Calculated properties

Task: estimate the DFT (PBEsol) result for NbTiC₂ (R3̄m, No. 166).
Answer: DOS within ~0.2 eV of EF 0.315 states/eV per atom and average electron speed at the Fermi level 6.157 10⁵ m/s

Task: estimate the DFT (PBEsol) result for a neutral B monovacancy (V_B) in NiCo₃B₂ (Cmmm, No. 65) (36-atom cell).
Answer: DOS within ~0.4 eV of EF 1.014 states/eV per atom, electron spin polarization in an energy window around EF -44.95 %, total spin moment per cell 18.26 μ_B and largest single-site spin moment (m_max) 1.275 μ_B

Task: estimate the DFT-LDA result for the (110) facet of SnPb₂Se₂Te (I4/mmm, No. 139) (6.1 Å film).
Answer: surface energy per unit area 0.26 J/m²

Task: estimate the MACE-MPA-0 (machine-learned potential) result for Al₂GaInPN₃ (Pm, No. 6).
Answer: ΔH_mix relative to InGaAl₂N₄ (Pm) and InGaAl₂P₄ (Pm) 186.0 meV/atom

Q: What does r2SCAN meta-GGA give for the (010) surface of HfTiSi2 (P21/m) (7.4 Å film) (remark: doubtful: it includes the strain energy of another functional's geometry)?
A: The surface energy per unit area is 1.93 J/m².

Task: estimate the SevenNet-0 (machine-learned potential) result for BaPbSr₂HF₇ (Pm, No. 6).
Answer: atomic volume 18.0 Å3/atom

Q: What does r2SCAN meta-GGA give for a Ti atom occupying an Y lattice site (Ti_Y) in yttrium trifluoride (YF₃) (Pnma, No. 62) (25% Ti)?
A: The total spin moment per cell is 1 μ_B and the largest single-site spin moment (m_max) is 0.913 μ_B.

Task: estimate the PW91 result for the (10-10) surface of PbS (P63mc) (10.7 Å film).
Answer: electron affinity χ 4.19 eV
In the lab, PbS (Fm-3m) shows an electron affinity of 4.6 eV (300 K).

Task: estimate the SevenNet-l3i5 (machine-learned potential) result for the (010) facet of M'-type yttrium tantalate (5.4 Å film).
Answer: surface energy per unit area 0.54 J/m²

Task: estimate the DFT (PBE) result for the (100) surface of GaSb (I-4m2) (16.4 Å film).
Answer: DOS within ~0.2 eV of EF 0.394 states/eV per atom

Task: estimate the DFT (PBEsol) result for B1 rubidium fluoride.
Answer: one-third of the trace of the high-frequency dielectric tensor 2.141, orientationally averaged refractive index in the long-wavelength limit 1.463 and Δn (ne − no) 0.000
In the lab, it shows an electronic permittivity of 1.93 and a refractive index of 1.398 (at 589.3 nm, immersion method).

Task: estimate the AM05 result for a neutral Ge monovacancy (V_Ge) in ordered Ge₀.₅Sn₀.₅O₂ (Cmmm, No. 65) (24-atom cell).
Answer: total spin moment per cell 4 μ_B and largest single-site spin moment (m_max) 0.482 μ_B

Task: estimate the DFT (PBE) result for C15 CaNi2 (Fd-3m).
Answer: DOS within ~0.4 eV of EF 0.796 states/eV per atom

Task: estimate the DFT (PBE) result for Ni₂HfSi₂ (I4/mmm, No. 139).
Answer: DOS within ~0.2 eV of EF 0.518 states/eV per atom

Q: What does DFT (PBEsol) give for an As atom occupying a Si lattice site (As_Si) (next to 2 Pd, 4 Pt and 2 Si) in PdPt₃GeSi₃ (Pm, No. 6) (under +1.5% of biaxial strain in the (100) plane (on the ordered crystal's own axes), 8.33% As)?
A: The lattice constant a is 5.567 Å, the lattice parameter b is 3.643 Å, the unit-cell parameter c is 6.086 Å, the mean dopant–neighbour distance over the 8 closest atoms is 2.667 Å and the change in cell volume per atom is 0.581 %.

Task: estimate the DFT (PBE) result for rock-salt hafnium mononitride (Fm3̄m, No. 225).
Answer: lattice constant a 4.547 Å
Measurements on it find a = 4.51 Å (cubic, combustion-synthesized powder).

Task: estimate the DFT (PBE) result for a neutral As vacancy (site 1 of 2) in BaSrPd4As4 (C2/m) (30-atom cell).
Answer: mean radial shift ⟨Δr⟩ of the defect's first neighbours (negative if inward) 0.423 Å and maximum host-atom displacement 0.586 Å

Q: What does HSE06+D3(BJ) give for ordered Hg₀.₅Zn₀.₅S (Cm, No. 8)?
A: The calculated maximum gap around the Fermi energy is 1.570 eV and the calculated energy of the lowest unoccupied state relative to the highest occupied state is 1.570 eV.

Q: What does DFT (PBEsol) give for the (111) facet of bcc iron (5.7 Å film)?
A: The net spin moment is 2.67 μB per atom.

Q: What does DFT (PBE) give for the (110) facet of HfMgN₂ (I4̄2d, No. 122) (6.9 Å film)?
A: The average nearest-neighbour interatomic distance is 2.017 Å, the vertical distance between the film's topmost and bottommost nuclei is 5.265 Å and the minimum interatomic distance is 1.932 Å.

Task: estimate the r2SCAN+D3(BJ) result for SnHfSe₂Te₂ (Pm, No. 6).
Answer: atomic volume 29.5 Å3/atom

Q: What does r2SCAN meta-GGA give for SnBi (Imm2) (under +2.4% of biaxial strain in the (100) plane)?
A: The DOS within ~0.4 eV of EF is 0.496 states/eV per atom.

Q: What does WC give for ordered CdAl₁.₅Ga₀.₅S₄ (C2, No. 5) (remark: doubtful)?
A: The orientationally averaged effective hole mass (harmonic average) is 2.043 m₀.

Q: What does DFT (PBE) give for the (110) surface of chalcopyrite CuInSe2 (I-42d) (6.2 Å film)?
A: The calculated bandgap is 0.81 eV.
Measurements on bulk CuInSe2 (chalcopyrite, I-42d) find a band gap of 1.0 eV (direct).